HfScAuGa (F-43m) / LDA / volume per atom: 18.1 A^3/atom
TiO2 (Pnma), -1.5% biaxial strain in the (001) plane / MACE-MPA-0 (machine-learned potential) (remark: doubtful) / volume per atom: 17.2 A^3/atom; vs measured: unstrained TiO2 (P42/mnm): volume = 10.38 Å³/atom (diffraction)
Sb (Fm-3m) / CHGNet 0.3.0 (machine-learned potential) / volume per atom: 27.5 A^3/atom; vs measured: volume = 24.49 Å³/atom (diffraction)
L12 Ni3Mn (Pm-3m) / PBE / volume per atom: 11.5 A^3/atom; vs measured: volume = 11.60 Å³/atom (diffraction)
MoTe2 (P2_1/m) / r²SCAN+D3(BJ) / volume per atom: 25.7 A^3/atom; vs measured: MoTe2 (P63/mmc): volume = 24.96 Å³/atom (diffraction)
4H-SiC (P6_3mc), +1.6% uniaxial strain along [1-100] / Vashishta (force field) / volume per atom: 10.4 A^3/atom; vs measured: unstrained SiC (R3m): volume = 10.33 Å³/atom (diffraction)
In2GaN3 (Pm), +1.2% uniaxial strain along [010] / GFN1-xTB (tight binding) / volume per atom: 15.7 A^3/atom
InAl3O6 (Cm) / SevenNet-l3i5 (machine-learned potential) / volume per atom: 10.4 A^3/atom
In4Se3S (P-3m1), P-3m1 order with 0% unlike pairs / PET-OMAD-S+D3(BJ) (machine-learned potential) / volume per atom: 26.7 A^3/atom
SnGeO2 (P4mm) / rVV10 / volume per atom: 16.8 A^3/atom
CdHgPCl (Pmm2), -2.4% biaxial strain in the (010) plane / MACE-MPA-0 (machine-learned potential) / volume per atom: 28.3 A^3/atom
CuPt-ordered InGaAs2 / PBEsol / volume per atom: 25.5 A^3/atom
ZrNb5N6 (C2/m) / PBE / volume per atom: 11.0 A^3/atom
Mg2GeSiO6 (R3), R3 order with 25% unlike pairs / MACE-MPA-0 (machine-learned potential) / volume per atom: 9.6 A^3/atom
VNbO4 (Cmmm) / SevenNet-0 (machine-learned potential) / volume per atom: 11.7 A^3/atom
Al3Bi3N8 (P-6), at 15 GPa / LDA / volume per atom: 12.7 A^3/atom